(CH8N5)(C4N5) (P21): theory against experiment

Volume
- calculated, r2SCAN+rVV10: 9.81 Å³/atom
- calculated, PBEsol: 11.05 Å³/atom
- calculated, r2SCAN: 10.51 Å³/atom
- experiment: 10.50 Å³/atom (200 K, diffraction)